Computed values

Calculations on Cd3SbAs in Cmme (at 3 GPa) with GGA-PBEsol yield a density of states within about 0.2 eV of the Fermi level of 0.281 states/eV per atom.
Calculations on ThCr2Si2-type BaPd2As2 in I4/mmm (+3.6% biaxial strain in the (001) plane) with GGA-PBEsol yield a density of states within about 0.2 eV of the Fermi level of 0.441 states/eV per atom, an energy relative to the unstrained cell of 20.22 meV/atom and a mean in-plane stress, positive in tension of 4.241 GPa.
Calculations on Ti in P6/mmm with r²SCAN yield a density of states within about 0.2 eV of the Fermi level of 0.744 states/eV per atom and a mean Fermi velocity of 2.223 10⁵ m/s.
Calculations on Co2RuSi in Fm-3m (on the lattice of Co2MnSi) with WC yield a density of states within about 0.2 eV of the Fermi level of 1.419 states/eV per atom, a mean Fermi velocity of 1.981 10⁵ m/s, a spin polarisation near the Fermi level of -57.05 % and a largest spin moment on one atom of 1.183 μB.
With GGA-PBE, we obtain for ScMnNi4In2 in R-3m (+1.5% biaxial strain in the (0001) plane) a density of states within about 0.2 eV of the Fermi level of 0.630 states/eV per atom, a spin polarisation near the Fermi level of -22.52 %, a largest spin moment on one atom of 3.653 μB, an energy relative to the unstrained cell of 4.942 meV/atom and a mean in-plane stress, positive in tension of 3.568 GPa.
Calculations on NbWS3Se in P3m1 with PBE+D3(BJ) yield a density of states within about 0.2 eV of the Fermi level of 0.452 states/eV per atom, a shear modulus (Hill average) of 36.56 GPa, a Young's modulus (Hill average) of 91.01 GPa, an elastic constant C11 of 202.4 GPa, an elastic constant C12 of 52.25 GPa and an elastic constant C13 of 9.70 GPa.
With DFT-LDA, we obtain for W4VN5 in I4/m (at 4.5 GPa) (remark: doubtful) a density of states within about 0.2 eV of the Fermi level of 0.569 states/eV per atom and a largest spin moment on one atom of 1.552 μB.
With GGA-PBEsol, we obtain for TiMoN2 in P-3m1 (+1% biaxial strain in the (0001) plane) (remark: doubtful) a density of states within about 0.2 eV of the Fermi level of 0.287 states/eV per atom.
Calculations on RuIr in P-6m2 (on the lattice of LiIr) with GGA-PBE (remark: doubtful) yield a density of states within about 0.2 eV of the Fermi level of 0.945 states/eV per atom.
Calculations on PbPtAs2 in R3m (at 4 GPa) with GGA-PBE yield a density of states within about 0.2 eV of the Fermi level of 0.450 states/eV per atom and a mean Fermi velocity of 6.043 10⁵ m/s.
Calculations on PbSnCdSe3 in I4mm with RPBE yield a density of states within about 0.2 eV of the Fermi level of 0.054 states/eV per atom.
With GGA-PBEsol, we obtain for LaPt2Si2 in I4/mmm (on the lattice of LuPt2Si2) a density of states within about 0.2 eV of the Fermi level of 0.615 states/eV per atom.
Calculations on La2MnAlS6 in P4/mmm with GGA-PBEsol (remark: doubtful) yield a density of states within about 0.2 eV of the Fermi level of 0.156 states/eV per atom, a spin polarisation near the Fermi level of -16.32 % and a largest spin moment on one atom of 3.167 μB.
Calculations on Ga2NP in P3m1 (+1% biaxial strain in the (0001) plane) with GGA-PBE yield a density of states within about 0.2 eV of the Fermi level of 0.081 states/eV per atom, an energy relative to the unstrained cell of 2.126 meV/atom and a mean in-plane stress, positive in tension of 2.054 GPa.
With GGA-PBEsol, we obtain for C15 ScAl2 in Fd-3m a density of states within about 0.2 eV of the Fermi level of 0.606 states/eV per atom and a melting point of 1648 K. As measured, it has a melting point of 1693 K.
With WC, we obtain for Mn2PtPd5 in P4/mmm a density of states within about 0.2 eV of the Fermi level of 1.073 states/eV per atom, a spin polarisation near the Fermi level of 9.62 % and a largest spin moment on one atom of 3.843 μB.
With PBE+D3, we obtain for InTe-II (at 6 GPa) a density of states within about 0.2 eV of the Fermi level of 0.413 states/eV per atom.
Calculations on Ir2PdNiSi4 in Pm with r²SCAN yield a density of states within about 0.2 eV of the Fermi level of 0.220 states/eV per atom.
Calculations on ordered MnSe0.25Te0.75 in P4mm with vdW-DF-cx (remark: not the ground state) yield a density of states within about 0.2 eV of the Fermi level of 0.803 states/eV per atom, a spin polarisation near the Fermi level of 58.31 % and a largest spin moment on one atom of 1.688 μB.
Calculations on IrGe in Pnma (+1% biaxial strain in the (001) plane) with TPSS yield a density of states within about 0.2 eV of the Fermi level of 0.531 states/eV per atom, an energy relative to the unstrained cell of 2.499 meV/atom and a mean in-plane stress, positive in tension of 2.502 GPa.
With WC, we obtain for VAl in P-6m2 (+3% biaxial strain in the (0001) plane) a density of states within about 0.2 eV of the Fermi level of 0.741 states/eV per atom and a mean Fermi velocity of 3.582 10⁵ m/s.
Calculations on ZrAlB4 in Pmmm (+1% biaxial strain in the (001) plane) with DFT-LDA yield a density of states within about 0.2 eV of the Fermi level of 0.161 states/eV per atom, an energy relative to the unstrained cell of 2.912 meV/atom and a mean in-plane stress, positive in tension of 4.978 GPa.
Calculations on GaInNAs in R3m (at 2 GPa) with PBE+rVV10L yield a density of states within about 0.2 eV of the Fermi level of 0.242 states/eV per atom.
Calculations on MoSiC2 in R3m with optB88-vdW yield a density of states within about 0.2 eV of the Fermi level of 0.399 states/eV per atom and a mean Fermi velocity of 3.096 10⁵ m/s.
Calculations on rutile MnO2 (-0.5% biaxial strain in the (100) plane) with GGA-PBEsol yield a density of states within about 0.2 eV of the Fermi level of 0.228 states/eV per atom, a largest spin moment on one atom of 2.416 μB, an energy relative to the unstrained cell of 0.206 meV/atom and a mean in-plane stress, positive in tension of -0.722 GPa. In the lab, unstrained MnO2 (P42/mnm) shows an ordered moment of 2.34 μB (for Mn).
Calculations on ordered Hf0.5Zr0.5N in P4/mmm with GGA-PBEsol yield a density of states within about 0.2 eV of the Fermi level of 0.299 states/eV per atom, a mean Fermi velocity of 10.44 10⁵ m/s, a shear modulus (Hill average) of 168.6 GPa, a Young's modulus (Hill average) of 421.2 GPa, an elastic constant C11 of 501.0 GPa and an elastic constant C12 of 237.3 GPa.
With GGA-PBE, we obtain for L12 NiAu3 (remark: doubtful) a density of states within about 0.2 eV of the Fermi level of 0.743 states/eV per atom and a mean Fermi velocity of 4.100 10⁵ m/s.
With r²SCAN, we obtain for TaMoN2 in P3m1 a density of states within about 0.2 eV of the Fermi level of 0.313 states/eV per atom.
Calculations on SrZn2Sb2 in P-3m1 (at 4 GPa) with GGA-PBE (remark: doubtful) yield a density of states within about 0.2 eV of the Fermi level of 0.038 states/eV per atom.
Calculations on FeAlO3 in R32 with GGA-PBEsol (remark: not the ground state) yield a density of states within about 0.2 eV of the Fermi level of 0.597 states/eV per atom, a spin polarisation near the Fermi level of -5.87 % and a largest spin moment on one atom of 3.524 μB.
With PW91, we obtain for Hf2AgCd in P4mm (-1.5% biaxial strain in the (001) plane) a density of states within about 0.2 eV of the Fermi level of 0.449 states/eV per atom, a mean Fermi velocity of 4.918 10⁵ m/s, an energy relative to the unstrained cell of 2.552 meV/atom and a mean in-plane stress, positive in tension of -1.423 GPa.
Calculations on AgNiAsBr in R3m (at 4.5 GPa) with r²SCAN yield a density of states within about 0.2 eV of the Fermi level of 0.620 states/eV per atom and a mean Fermi velocity of 3.404 10⁵ m/s.